Simulation summary

Within PET-OMAD-S (machine-learned potential), SrZn2InGe in I4mm is found to have an incompressibility of 53 GPa.
Within HSE06, In6MoO12 in R-3 is found to have a calculated E_g^dir of 3.695 eV.
La4Zn2In in R-3m was studied in r2SCAN, where its mean atomic volume equals 29.8 A^3/atom.
Within SevenNet-0+D3(BJ) (machine-learned potential), C4H12Br4CuN2 in C2/c (at 6 GPa) (remark: doubtful: it relaxed to a cell whose proportions differ from the given one's by over 8%) is found to have a lowest q = 0 optical phonon frequency ν_opt (minus sign if imaginary) of 38.16 1/cm.
V2MoPb in Ama2 was studied in SevenNet-0 (machine-learned potential), where its mean atomic volume equals 16.3 A^3/atom.
Within HSE06, ReCoGe in P-62m (remark: doubtful) is found to have a formation energy from the elements of 0.07 eV atom⁻¹.
Ti2W3Ni in C2 (at 4 GPa) was studied in v2-sregTM, where its density of states N(E) averaged over approximately E_F ± 0.2 eV equals 0.897 states/eV per atom.
Within SevenNet-0 (machine-learned potential), CoPt2Ni9 in P4/mmm (-1.6% uniaxial strain along [100]) is found to have a ΔE vs. the undeformed cell of 0.882 meV per atom and an applied uniaxial stress (σ > 0 for tension) of -1.453 GPa.
boron monoselenide in Fm-3m was studied in r2SCAN+rVV10, where its incompressibility equals 122 GPa.
triiron aluminide in Fm-3m (-3.6% [111] uniaxial strain) was studied in HSE06, where its calculated energy band gap equals 0.00 eV. Measurements on unstrained Fe3Al (Fm-3m) find a band gap of 0 eV (metallic, no gap).
Within LDA, VMnCoNi in Pmmm (remark: doubtful) is found to have a MAE (positive for easy axis) of -0.013 meV per atom and a uniaxial magnetocrystalline anisotropy constant K_u (positive for easy axis) of -0.197 MJ/m³.
Within r2SCAN, Sc4FeCo3 in P4/mmm is found to have a net magnetic moment μ of 0.28 μB/atom.
Within HSE06, CuIr7 in Fm-3m (biaxially strained by -2% in the (001) plane) (remark: doubtful: the average over energy may be far from the value at the Fermi level itself, and can even change the other way) is found to have a density of states N(E) averaged over approximately E_F ± 0.2 eV of 0.689 states/eV per atom.
Within HSE06, chalcopyrite silver gallium disulfide in I-42d ([100] axis strained by +3%, remaining dimensions unchanged) is found to have a calculated energy band gap of 2.20 eV. Experimentally, unstrained AgGaS2 (I-42d) has a band gap of 2.64 eV (optical absorption edge).
Rh2MnGa in Fm-3m (in the Co2MnGa lattice) was studied in PBEsol, where its density of states N(E) averaged over approximately E_F ± 0.2 eV equals 0.424 states/eV per atom, its mean magnitude of the group velocity on the Fermi surface equals 2.464 10⁵ m/s, its spin polarisation near the Fermi level equals 88.47 % and its max. atomic spin moment m_s equals 3.054 μB.
Within r2SCAN, Pb7Bi2 in P-31m is found to have a density of states N(E) averaged over approximately E_F ± 0.2 eV of 0.579 states/eV per atom.
Within r2SCAN+D3(BJ), FeWCl7 in P1 is found to have a mean atomic volume of 24.6 A^3/atom.
TiSnSSe3 in Cm (biaxially strained by +2% in the (100) plane) was studied in LDA, where its calculated energy band gap equals 0.00 eV.
KGaSnS4 in I-4 was studied in vdW-DF-cx, where its effective mass of electrons equals 0.48 m_e.
LiVOsSn in F-43m (in the LiNbOsSn lattice) was studied in PBEsol, where its ν_VRH equals 0.353, its longitudinal wave velocity of the polycrystalline aggregate equals 4.326 km/s, its v_t (polycrystal) equals 2.062 km/s and its Debye temperature from elastic constants equals 276.5 K.
MgSc2Ni in P4/mmm was studied in PBEsol+DMFT, where its largest persistent d-electron local moment in the paramagnet equals 0.072 μB, its largest instantaneous d-shell moment m_inst equals 1.015 μB and its quasiparticle mass renormalization equals 1.094.
PbCd4S5 in I4/mmm was studied in HSE06 (remark: doubtful: it includes the strain energy of another functional's geometry), where its formation energy from the elements equals -0.56 eV atom⁻¹.
Within MS-PBEl, Ca7Bi3O2 in I4/mmm is found to have a density of states N(E) averaged over approximately E_F ± 0.4 eV of 0.386 states/eV per atom.
Within rVV10, carbon diselenide in P42/mnm (P = 4 GPa, starting from P41212) is found to have a calculated energy band gap of 0.72 eV.
C6H4BCl3N2Se in C2/m (at 4.5 GPa) was studied in rVV10, where its calculated energy band gap equals 1.11 eV.
2H-MoSSe was studied in RPA@r2SCAN, where its formation energy from the elements equals -0.62 eV atom⁻¹.
Within r2SCAN+rVV10, Yb3InC in Pm-3m is found to have a formation energy from the elements of -0.20 eV atom⁻¹.
PtPd2Tl in P4/mmm (biaxially strained by +1.6% in the (001) plane) was studied in r2SCAN, where its density of states N(E) averaged over approximately E_F ± 0.2 eV equals 0.727 states/eV per atom, its mean magnitude of the group velocity on the Fermi surface equals 3.816 10⁵ m/s, its ΔE vs. the undeformed cell equals 2.620 meV per atom and its average of the two in-plane principal stresses (tension taken as positive) equals 1.632 GPa.
Within GFN1-xTB (tight binding), WCo3Si4 in R3 is found to have a lowest q = 0 optical phonon frequency ν_opt (minus sign if imaginary) of 87.65 1/cm.
Within evGW@r2SCAN, Li2CdTe2 in P21/m (at 1 GPa) is found to have a calculated E_g^dir of 2.074 eV.
Within r2SCAN+D3(BJ), C8H6N2O2Te4 in P-1 (biaxially strained by +1% in the (010) plane) is found to have a density of states N(E) averaged over approximately E_F ± 0.4 eV of 0.088 states/eV per atom.
Within r2SCAN+D3(BJ), 2H-niobium(IV) selenide (+2% [11-20] uniaxial strain) is found to have an average strain perpendicular to the loading direction of -0.514 %.